r2SCAN run on MoRuSi (space group F-43m), on the lattice of MoCoSi (remark: without LO-TO splitting) finished: maximum zone-center phonon frequency (no LO-TO splitting) = 398 1/cm
LDA run on GaBP2 (space group P-4m2) finished: GH = 87.17 GPa, Hill Young's modulus EH = 211.2 GPa, elastic stiffness coefficient c11 = 244.0 GPa, elastic stiffness coefficient c12 = 36.56 GPa, elastic stiffness coefficient c13 = 76.02 GPa, elastic stiffness coefficient c33 = 235.7 GPa
LDA (VWN) run on hcp Mg, at a pressure of 6 GPa finished: Fermi velocity averaged over the Fermi surface = 9.939 10⁵ m/s
r2SCAN run on NbPdCo2Si4 (space group Pm, no. 6), at a pressure of 8 GPa finished: theoretical energy gap = 0.00 eV
GW (G₀W₀@LDA) run on B8 BeSe finished: theoretical lowest direct band-gap energy E_dir = 3.127 eV [measured: BeSe (zincblende, F-43m): smallest direct gap 5.5 eV (direct gap at zone centre)]
LDA run on chalcopyrite CuGaSe2 (space group I-42d, no. 122), (001) plane strained biaxially by +1.5% finished: a = 5.607 Å, c lattice constant = 10.79 Å, calculated density = 5.702 g/cm³, average distance from each atom to its closest neighbor = 2.383 Å, shortest Se nearest-neighbour distance = 2.368 Å, longest Se bond length in the first coordination shell = 2.428 Å [measured: unstrained CuGaSe2 (chalcopyrite, I-42d): a = 5.612 Å, density 5.56 g/cm³]
PW91 run on TiS2 (space group P-3m1, no. 164), (0001) plane strained biaxially by -1.5% finished: theoretical energy gap = 0.00 eV [measured: unstrained TiS2 (C6, P-3m1): optical gap 0.7 eV (298 K, Ti1+xS2, x near 0)]
PBE run on KNaSbNbO6 (space group F-43m, no. 216), (110) plane strained biaxially by +1.5% finished: strain energy Es = 5.556 meV/atom, mean in-plane stress σ∥ (positive = tensile) = 4.774 GPa
WC run on NbC2 (space group P6/mmm, no. 191) finished: theoretical energy gap = 0.00 eV
PET-OMat-S (machine-learned potential) run on TiV3O8 (space group Immm, no. 71) finished: energy relative to the ordered Cmmm structure = -1.467 meV/atom
r2SCAN run on HfMo2TiO8 (space group P2/m, no. 10), uniaxial [001] strain of +0.5% finished: theoretical energy gap = 0.00 eV
r2SCAN run on CsNiZn3F9 (space group P-6c2, no. 188) finished: magnetization M = 0.14 μ_B/atom
r²SCAN+D3(BJ) run on SnPtS2Se2 (space group P3m1, no. 156), uniaxial [1-100] strain of +2.4% finished: a = 3.741 Å, c lattice constant = 22.86 Å, calculated density = 6.520 g/cm³, average distance from each atom to its closest neighbor = 2.530 Å, shortest Sn nearest-neighbour distance = 2.570 Å, longest Sn bond length in the first coordination shell = 2.701 Å
r2SCAN run on Rb2NaFeF6 elpasolite finished: maximum local spin moment = 4.280 μB
HSE06 run on SnSTe, sheet, same cell size and shape as MoSTe finished: theoretical energy gap = 0.00 eV
MACE-MPA-0 (machine-learned potential) run on Sc4TiN4P (space group Cm), -1.5% biaxial strain in the (100) plane finished: V/N = 12.0 A^3/atom
LDA run on Na2TiO3 (space group C2/c, no. 15), uniaxial [001] strain of -0.5% finished: theoretical lowest direct band-gap energy E_dir = 3.367 eV
PBEsol run on Hf2ZrTaO8 (space group Amm2, no. 38), uniaxial [010] strain of -1.5% finished: strain energy Es = 1.772 meV/atom, longitudinal stress in uniaxial tension (+) or compression (−) = -3.395 GPa
LDA run on alpha-LiAlO2 (space group R-3m), -0.5% biaxial strain in the (11-20) plane finished: strain energy Es = 0.596 meV/atom, mean in-plane stress σ∥ (positive = tensile) = -1.920 GPa
r2SCAN run on IrNi3Si4 (space group Pm), -1.5% biaxial strain in the (010) plane finished: V/N = 12.5 A^3/atom
PET-OMAD-S (machine-learned potential) run on PbSe, sheet finished: average two-dimensional elastic modulus E2D = 16.64 N/m
r2SCAN run on hexagonal ZnS, hexagonal wurtzite as starting point (remark: doubtful: it includes the strain energy of another functional's geometry) finished: relative energy E_rel vs. the P63mc (form 1) polymorph = 1.67 meV/atom
GFN1-xTB (tight binding) run on zinc-blende Sn0.5Si0.5 (remark: without LO-TO splitting) finished: maximum zone-center phonon frequency (no LO-TO splitting) = 359 1/cm
PBEsol run on Pt2Ni2GeSi3 (space group Pm, no. 6), +1.6% (100) biaxial strain, out-of-plane dimension fixed finished: DOS near EF (about ±0.2 eV) = 0.358 states/eV per atom, mean in-plane stress σ∥ (positive = tensile) = 5.580 GPa
PBEsol run on CoNiTi2O6 (space group R3, no. 146) finished: enthalpy of formation = -2.15 eV/atom
PBE+D3(BJ) run on Se (space group P3_121, no. 152), (0001) plane strained biaxially by -2.4% finished: strain along the (0001) plane normal = 1.378 %
PBE run on K2GeAs2 (space group Ibam), +3% biaxial strain in the (001) plane (remark: doubtful) finished: CBM effective mass = 1.08 m0
PBEsol run on K4AgAuSbAs (space group Cm, no. 8), (001) plane strained biaxially by -0.75% finished: longest Ag bond length in the first coordination shell = 2.662 Å, strain along the (001) plane normal = 0.700 %
PBE run on PbFCl (space group P6_3/mmc, no. 194) finished: lowest ω_opt(Γ) (< 0 if imaginary) = 23.89 1/cm, ⟨ε∞⟩ = 4.536, n_avg (long-wavelength limit, mean over directions) = 2.130, birefringence n∥ − n⊥ relative to the optic axis = -0.001 [measured: PbFCl (P4/nmm): refractive index 2.15 (single crystal, at 420 nm)]
PBEsol run on Li3Zr2Ir3B (space group R3m), -1.5% uniaxial strain along [0001] finished: V/N = 13.7 A^3/atom
PBE+D3(BJ) run on wurtzite InN (space group P63mc) (remark: without LO-TO splitting) finished: maximum zone-center phonon frequency (no LO-TO splitting) = 541 1/cm [measured: InN (F-43m): highest zone-centre phonon 457 cm⁻¹ (film, Raman scattering)]
HSE03 run on YPS4 (space group I-4, no. 82), same cell size and shape as InPS4 finished: theoretical energy gap = 2.89 eV